DFT (r2SCAN) gives aluminum-substituted HfO2 in the polar oIII phase (Pca2_1, 12.5 cat.% dopant aggregated on neighboring cation sites, compensated by V_O on 3.12% of the O sublattice) (stress-free, Hf28Al4O62 cell) (remark: not checked against measurements) a cell parameter a of 5.250 Å, a lattice parameter b of 4.984 Å and a c of 5.039 Å.
DFT-LDA predicts that rock-salt MgO with 2 Ba for Mg in 16 formula units (one quasi-random cell, stress-free, space group Fmm2, pseudocubic axes a ≤ b ≤ c) (remark: not checked against measurements; the rock-salt cell is partly reconstructed) has a lattice parameter along the a axis of 4.121 Å, a b of 4.570 Å, a lattice constant c of 4.570 Å, a cell volume per formula unit of 21.50 Å^3 and a maximum angular distortion of the unit cell from 90° of 2.2 °.
DFT-LDA gives w-AlN with 2.08% of the anion sites occupied by C and 2.08% by O (stress-free, Al48CN46O cell) (remark: not checked against measurements) a cell parameter a of 3.094 Å and a c of 4.946 Å.
DFT-LDA predicts that ZrO2 (polar orthorhombic, Pca2_1) co-doped with La on 3.12% and Gd on 3.12% of cation sites, with charge-compensating vacancies on 1.56% of the O sublattice (stress-free, one quasi-random Zr30LaGdO63 cell) (remark: not checked against measurements) has a cell parameter a of 5.231 Å, a lattice parameter b of 5.034 Å and a c of 5.066 Å.
DFT (PBEsol) predicts that nitrogen-deficient layered hexagonal Al0.67Sc0.33N (no buckling allowed) with Mg at a cation fraction of 18.8% compensated by vacancies at 6.25% of the nitrogen positions (stress-free, one quasi-random Al23Sc16Mg9N45 cell) (remark: not checked against measurements) has a cell parameter a of 3.514 Å and a c of 4.277 Å.
DFT-LDA gives TiO2 (rutile) ((100) film strained 25% of the way to the lattice of WO2, space group Pnnm, the ideal rutile cell's axes) (remark: not checked against measurements) a lattice parameter along the a axis of 4.531 Å, a b of 4.629 Å, a lattice constant c of 2.878 Å and a cell volume per formula unit of 30.18 Å^3.
DFT (r2SCAN) predicts that Hf0.5Zr0.5O2 (polar orthorhombic, Pca2_1) co-doped with La on 6.25% and Ga on 6.25% of cation sites, with charge-compensating vacancies on 3.12% of the O sublattice (stress-free, one quasi-random Hf14Zr14La2Ga2O62 cell) (remark: not checked against measurements) has a cell parameter a of 5.279 Å, a lattice parameter b of 5.055 Å and a c of 5.127 Å.
DFT (PBEsol) gives Zn and Zr co-doped wurtzite GaN (8.33% and 8.33% of cation sites, respectively) (stress-free, one quasi-random Ga40Zn4Zr4N48 cell) (remark: not checked against measurements) a cell parameter a of 3.227 Å and a c of 5.202 Å.
Measurements on ScNiSn (P-62m) find a = 7.202, c = 3.533 Å. DFT (r2SCAN) predicts that ScNiSn (P-62m) has a unit-cell edge length a of 7.176 Å and a lattice constant c of 3.542 Å.
r2SCAN+rVV10 predicts that wurtzite Al0.75Sc0.25N doped with Zn on 18.8% of cation sites and charge-compensated by vacancies on 6.25% of the N sites (stress-free, one quasi-random Al27Sc12Zn9N45 cell) (remark: not checked against measurements) has a cell parameter a of 3.271 Å and a c of 5.057 Å.
r2SCAN+rVV10 predicts that Sr and Ti co-doped wurtzite AlN (8.33% and 8.33% of cation sites, respectively) (stress-free, one quasi-random Al40Sr4Ti4N48 cell) (remark: not checked against measurements) has a cell parameter a of 3.193 Å and a c of 5.062 Å.
hybrid DFT (HSE06) gives Zn and Zr co-doped wurtzite Al0.75Sc0.25N (4.17% and 4.17% of cation sites, respectively) (stress-free, one quasi-random Al32Sc12Zr2Zn2N48 cell) (remark: not checked against measurements) a cell parameter a of 3.253 Å and a c of 5.012 Å.
DFT (PBEsol) predicts that polar orthorhombic (Pca21) Hf0.5Zr0.5O2 with La on 3.12% of the cation sites, Sc on 3.12% of the cation sites and compensating vacancies on 1.56% of the O sites (stress-free, one quasi-random Hf15Zr15LaScO63 cell) (remark: not checked against measurements) has a cell parameter a of 5.249 Å, a lattice parameter b of 5.041 Å and a c of 5.079 Å.
r2SCAN+rVV10 gives yttrium-doped Al0.75Sc0.25N, hexagonal BN-like polymorph with planarity enforced, 16.7% cation-site doping (clamped to the wurtzite phase's (0001) plane at -1% biaxial strain, one quasi-random Al28Sc12Y8N48 cell) (remark: not checked against measurements) a cell parameter a of 3.318 Å and a c of 4.687 Å.
DFT (PBEsol) predicts that the polar Pca2₁ phase of ZrO2 with 6.25 cat.% Pr and compensating vacancies on 1.56% of O sites (stress-free, one quasi-random Zr30Pr2O63 cell) (remark: not checked against measurements) has a cell parameter a of 5.281 Å, a lattice parameter b of 5.074 Å and a c of 5.111 Å.
DFT (PBEsol) gives rutile TiO2 ((001) film clamped to the lattice of MoO2, space group I-4, the ideal rutile cell's axes a ≤ b) (remark: not checked against measurements) a lattice parameter along the a axis of 4.846 Å, a b of 4.846 Å, a lattice constant c of 2.876 Å and a cell volume per formula unit of 33.77 Å^3.